First-principles data

Calculations on CsAu in Pm-3m (+1.6% biaxial strain in the (110) plane) with DFT-PBEsol yield a computed bandgap of 0.8 eV. When unstrained CsAu (CsCl type, Pm-3m) is measured, the optical gap is 2.6 eV (298 K).
With DFT-PBEsol, we obtain for LiBeAs in P4/nmm (on the lattice of LiBeP) a computed bandgap of 0.9 eV.
Calculations on PtYAs in No. 216 with PBE0 (remark: doubtful: the run may have ended in a false, metastable or unconverged electronic or spin state) yield a computed bandgap of 0.5 eV.
Calculations on GaAlN2 in R-3m (+0.8% uniaxial strain along [0001]) with DFT-PBEsol yield a computed bandgap of 2.2 eV.
With DFT-PBEsol, we obtain for Mg2Si in Fm-3m (+0.5% biaxial strain in the (110) plane) (remark: doubtful: the gap is so narrow that the bands may be crossed or inverted) a computed bandgap of 0.1 eV. In experiments on unstrained Mg2Si (antifluorite, Fm-3m), the band gap is 0.77 eV (0 K, indirect).
With HSE06@PBE, we obtain for GaBAsSb in No. 160 (+2.4% biaxial strain parallel to (0001)) a computed bandgap of 1.2 eV.
Calculations on vacancy-ordered double perovskite rubidium hexachlorostannate(IV) in No. 225 (under 0.5 GPa) with HSE06@PBE yield a computed bandgap of 3.8 eV. Experiment gives Rb2SnCl6 (Fm-3m) at ambient pressure an optical gap of 4.42 eV (powder, diffuse reflectance).
Calculations on HgMgSe₂ in No. 115 with HSE06@PBE yield a computed bandgap of 1.5 eV.
With DFT-PBE, we obtain for layered lithium cobaltate in No. 166 a computed bandgap of 1.0 eV.
With DFT (LDA), we obtain for zinc-blende AlAs in F-43m (+1.5% uniaxial strain along [110]) a computed bandgap of 1.2 eV. When unstrained AlAs (cubic, F-43m) is measured, the band gap is 2.16 eV (indirect).
With DFT (r2SCAN), we obtain for wurtzite ZnO in P63mc (at 12 GPa) a computed bandgap of 1.3 eV. Measurements on ZnO (P63mc) at ambient pressure find a band gap of 3.4 eV (298 K).
With DFT (r2SCAN), we obtain for lanthanum digermanide (LaGe₂) in No. 139 a computed bandgap of 0.0 eV. When LaGe2 (phase not stated) is measured, the band gap is 0 eV (a metal, no gap).